Simulation summary

CoIr₂PtSi₂ (space group P3m1) | PET-OMat-S (machine-learned potential) | volume 13.5 Å^3/atom
Co₃IrNbTa (space group R3m) | DFT-PBEsol (remark: doubtful) | net spin moment 0.10 μB per atom
Ag₈BiCa₂Sb (space group P4̄m2) | MACE-MPA-0 (machine-learned potential) | isotropic shear modulus μ (Hill approximation) 18.82 GPa | VRH-averaged elastic modulus E 50.76 GPa | elastic stiffness constant C11 83.24 GPa | elastic stiffness constant C12 38.48 GPa | elastic stiffness constant C13 45.76 GPa | elastic stiffness constant C33 75.73 GPa
monoclinic AlNbO₄, -0.75% uniaxial strain along [010] | DFT-HSE06 | longest center-to-vertex distance in the Nb coordination polyhedron 2.309 Å | mean ε_trans 0.204 %
Ca₃O₅Si (space group I4/mcm) | RS-DDH | calculated bandgap energy 6.68 eV
Ga₃Ir₂Mg₂ (space group C2/m) | DFT-r2SCAN | DOS within ~0.2 eV of E_F 0.356 states/eV per atom
CaN₂Sn (space group P4/nmm) | DFT-HSE06 | calculated min. direct gap 2.276 eV | median energy of optical transitions 7.280 eV [lab value: CaN2Sn (R-3m): band gap = 2.3 eV (UV-vis diffuse reflectance)]
FeH₆Pb₂ (space group Fm3̄m) | SCAN | conduction-band effective mass 0.75 m₀
LaMnSn₂Ti (space group I4̄m2) | DFT (LDA) (remark: doubtful) | DOS within ~0.2 eV of E_F 0.745 states/eV per atom | spin polarization near E_F -27.76 % | elastic stiffness constant C11 99.18 GPa | elastic stiffness constant C12 69.75 GPa | elastic stiffness constant C13 69.00 GPa | elastic stiffness constant C33 143.2 GPa
IrLiNbTl (space group F4̄3m) | DFT-PBEsol | formation energy -0.20 eV/atom
BaIO₆Tl (space group P312) | DFT-PBEsol | conduction-band effective mass 0.46 m₀
YSc2In2N5 (space group R3m), +1.5% uniaxial strain along [0001] | PET-OMAD-S (machine-learned potential) | volume 12.4 Å^3/atom